Simulation summary

Formula, Symmetry, Case, measured, Functional, Remark, Result
fergusonite LaNbO4, #15, +1.5% biaxial strain in the (001) plane, "unstrained LaNbO4 (monoclinic fergusonite, C2/c): band gap 4.35 eV (powder, UV-vis diffuse reflectance)", HSE06@PBE, -, theoretical minimum direct band gap 5.868 eV
LiNbO3, P4/mbm, -, "LiNbO3 (R3c): transverse speed of sound 3.57 km/s, Debye temperature 503 K (diffraction, niobium-rich crystal, X-ray Debye-Waller factor)", DFT (LDA), -, isotropic aggregate V_S 4.838 km/s; Debye temperature (elastic) 718.0 K
SnSi3C4, #215, -, -, DFT (LDA), -, volume 11.3 Å³/atom
CdMnTe2, #160, -, -, PET-OMat-S (machine-learned potential), not the ground state, relative energy vs. the P-3m1 polymorph -104.7 meV/atom
PtTe2, -, isolated sheet, -, MS2, -, lowest Γ-point phonon frequency excluding acoustic modes (imaginary reported as negative) 134.6 cm-1
NbWS2Te2, P3m1, -, -, DFT (LDA), doubtful: it includes the strain energy of another functional's geometry, formation energy from the elements -0.63 eV/atom
Si3Sb4, #227, -, -, PBEsol+D3(BJ), -, density of states N(E) averaged over approximately E_F ± 0.4 eV 0.610 states/eV per atom
InHF2, #123, on the lattice of ScHF2, -, DFT (r2SCAN), -, average electron effective mass 0.33 m_e
Bi2SSeTe, -, "sheet, -0.75% biaxial strain in its plane", -, DFT (r2SCAN), -, strain energy per atom 0.938 meV/atom; mean in-plane 2D stress (positive = tensile) -0.665 N/m
MgFe3Se4, #115, spins alternating (110) planes, -, hybrid DFT (HSE06), -, largest on-site spin moment 3.416 μ_B
In3AlGa2P6, #157, -, -, r2SCAN+D3(BJ), -, volume 22.7 Å³/atom
WS2, -, "sheet, +2% biaxial strain in its plane", -, CHGNet 0.3.0+D3(BJ) (machine-learned potential), -, strain energy per atom 11.86 meV/atom; mean in-plane 2D stress (positive = tensile) 3.006 N/m
Si3C5, #215, -0.75% biaxial strain in the (001) plane, -, WC, -, lowest Γ-point phonon frequency excluding acoustic modes (imaginary reported as negative) 376.6 cm-1
Ba4TlCdSn2, R-3m, -, -, DFT-PBE, -, formation energy from the elements -0.52 eV/atom
HfTiO4, #7, -, -, DFT-PBE, "doubtful: the k-points may have missed a band edge, or a crossing of bands", average electron effective mass 2.08 m_e
CsSbNb2O7, P4/mmm, -, -, HSE06@PBE, -, theoretical minimum direct band gap 3.844 eV